Simulation summary

Compound & Symmetry & System & Functional & Remark & Calculated E_gap [eV] & measured \\
\hline
Co₂Cu & C2/m & - & DFT (PBEsol) & - & 0.00 & - \\
(112̄0) RhGe surface & P6₃mc & 3.7 Å slab & DFT-LDA & - & 0.00 & bulk RhGe (P213): band gap = 0 eV (a metal, no gap) \\
Ge2N2O & Cmc21 & (110) surface, 14.8 Å film & PBE0@PBE & - & 4.33 & - \\
(001) anatase-type SnO₂ surface & I4₁/amd & 20.8 Å slab & HSE06 hybrid DFT & doubtful: the step to a band edge, which was taken from another method's bands, may not hold here & 1.27 & bulk SnO2 (P42/mnm): band gap = 3.5 eV (approximate) \\
W2B & I4/mcm & (101) surface, 5.4 Å film & r2SCAN meta-GGA & - & 0.00 & bulk W2B (I4/mcm): band gap = 0 eV (a metal, no gap) \\
GaAlN₂ & Pmn2₁ & - & PW91 & - & 2.75 & - \\
HfS2 & - & sheet & revPBE & - & 1.11 & - \\
Ga3P2As & P3m1 & (11-20) surface, 5.8 Å film & DFT-LDA & - & 0.18 & - \\
rock-salt CaS & Fm3̄m & - & HSE06@PBE & - & 3.48 & band gap = 4.4 eV \\
Mg4Te3Se & P-43m & - & HSE06@PBE & - & 2.83 & - \\
AlCu & - & (11-20) film, approx. thickness 10 Å, In instead of the outermost Al & LDA+SOC & - & 0.00 & - \\
(101) Sc₂BiO₄Br surface & P4/mmm & 7.2 Å slab & HSEsol & - & 3.90 & - \\
Ba₂SrTiMoO₈ & R3m & - & DFT (PBEsol) & - & 2.85 & - \\
NbFeSb half-Heusler & - & - & HSE06 hybrid DFT & - & 1.30 & band gap = 0.51 eV (at an unstated temperature, from high-temperature transport measurements) \\
(001) ReSTe surface & F4̄3m & 15.0 Å slab & DFT-LDA & - & 0.00 & - \\
Sb₂S₃ & R3̄m & sheet, 3 monolayers & HSE06@PBE & - & 0.72 & bulk Sb2S3 (orthorhombic): band gap = 1.7 eV (0 K, approximate) \\
B20 RhSi & - & - & DFT (PBEsol) & - & 0.00 & - \\
K₂WBr₆ & Fm3̄m & - & r2SCAN meta-GGA & - & 0.00 & - \\
Zn₄S₃Te & Amm2 & - & RPBE & - & 0.91 & - \\
HfSnS₂Se₂ & P2/m & sheet, 1 monolayer & PBE+D3(BJ) & - & 0.00 & - \\
(110) NbP surface & I4₁md & 4.7 Å slab & HSEsol & - & 0.00 & bulk NbP (I41md): band gap = 0 eV (a metal, no gap) \\
(112̄0) Pb₂STe surface & P3m1 & 6.5 Å slab & HSE06@PBE & - & 0.93 & - \\
InGaBi2 & P-4m2 & - & PBE+D3(BJ) & - & 0.00 & - \\
(0001) α-Ga₂O₃ surface & R3̄c & 9.0 Å slab & HSE06@PBE & - & 4.62 & bulk Ga2O3 (α, corundum, R-3c): band gap = 5.1 eV \\